First-principles data

When Mg₂Zn (C2/c, no. 15) is calculated with GGA-PBE, the atomic volume is 19.6 Å^3/atom.
When the (110) surface plane of CuAu-type NaBi (film 4.8 angstroms in thickness) is calculated with r²SCAN+D4 (remark: doubtful), the WF is 2.85 eV.
We ran GGA-PBEsol on In5AlP4As2 (Cm) and found that its theoretical max. energy gap near EF is 0.396 eV and its theoretical HOMO-LUMO gap is 0.396 eV.
We ran optB88-vdW on HfSTe (P3m1) and found that its D(E) averaged from about 0.4 eV below to about 0.4 eV above EF is 0.134 states/eV per atom.
We ran GGA-PBE on a sheet of InTaP2Br2 and found that its length of lattice vector a is 3.736 Å, its lattice parameter b is 6.886 Å, its average nearest-neighbor distance ⟨dNN⟩ is 2.558 Å, its thickness between the outermost atoms is 3.182 Å and its mean bond length at the Ta site for 3-fold coordination is 2.408 Å.
We ran GGA-PBEsol on the (001) surface plane of Ti₂NbN₃ (I4/mmm, no. 139) (film 12.8 angstroms in thickness) and found that its E_surf is 1.63 J/m².
When an Ag-on-Zn substitution (AgZn) in ZnSiSb₂ (R3m, no. 160) (1/7 substitution) is calculated with DFT-LDA, the D(E) averaged from about 0.4 eV below to about 0.4 eV above EF is 0.279 states/eV per atom.
When Ca₂PbF₆ (P-3m1, no. 164) is calculated with GGA-PBE, the E_form is -3.40 eV atom⁻¹.
When In₂Sb₂STe₅ (P1, no. 1) is calculated with PET-OMat-S+D3(BJ) (machine-learned potential), the atomic volume is 29.6 Å^3/atom.
We ran DFT-LDA on Cs₃RbO₂ (R-3m, no. 166) and found that its CBM effective mass is 0.34 m0.
We ran GGA-PBE on a (110) surface slab of cesium iodide (CsI) (ca. 10 Å thick) and found that its ionization energy is 4.91 eV.
We ran LAK on a (110) surface slab of yttrium disilicate (Y₂Si₂O₇) (ca. 11 Å thick) and found that its ionization energy is 6.67 eV.
When TiSSe (P6₃mc, no. 186) is calculated with DFT-LDA, the D(E) averaged from about 0.2 eV below to about 0.2 eV above EF is 0.295 states/eV per atom.
When a Pd-on-Ru substitution (PdRu) in RuCu₂Al₆ (P-3m1, no. 164) (1/4 substitution) is calculated with MACE-MPA-0 (machine-learned potential), the substitution energy E_sub is -0.76 eV.
When the (110) surface plane of CuAl₃ (P4/mmm, no. 123) (film 7.9 angstroms in thickness) is calculated with SevenNet-0 (machine-learned potential), the E_surf is 0.68 J/m².
When the (0001) surface plane of yttrium oxide (Y₂O₃) (R-3c, no. 167) (film 10.1 angstroms in thickness) is calculated with GGA-PBE, the electron affinity is 1.21 eV. As measured, Y2O3 (Ia-3) has an electron affinity of 1.84 eV.
We ran GGA-PBEsol on SnSi₃O₈ (P2, no. 3) and found that its polycrystalline transverse sound velocity is 5.376 km/s and its Debye temperature derived from elastic moduli is 864.9 K.
When a sheet of Pt2SSe3 (Pm) (1 layer) is calculated with r²SCAN+rVV10 (remark: doubtful), the electron affinity is 4.63 eV.
We ran GGA-PBEsol on a neutral Se vacancy (VSe) in a sheet of Ga₂SeS (simulation box of 32 atoms) and found that its electron affinity is 4.50 eV.
We ran BKS (force field) on orthorhombic tridymite (SiO2) (C2221) and found that its atomic volume is 14.8 Å^3/atom. Measurements on it find a volume of 15.08 Å³/atom (diffraction).
We ran CHGNet 0.3.0 (machine-learned potential) on the (10-10) surface plane of NiAs-type chromium monotelluride (film 10.5 angstroms in thickness) and found that its E_surf is 0.16 J/m².
We ran r²SCAN+D3(BJ) on a Bi-on-S substitution (BiS) in a sheet of In₆TeSe₃S₂ (1/6 substitution) (remark: doubtful) and found that its ionization energy is 5.93 eV.
When the (10-10) surface plane of Ti₃CN₂ (P-3m1, no. 164) (film 7.8 angstroms in thickness) is calculated with PET-OMAD-S (machine-learned potential), the E_surf is 3.52 J/m².
We ran PET-OMAD-S (machine-learned potential) on a neutral C vacancy (VC) (site 3 of 6) in ZrTaC₂ (Pmm2, no. 25) (vs. pure elements, 24 atoms/cell) and found that its formation energy is 1.23 eV.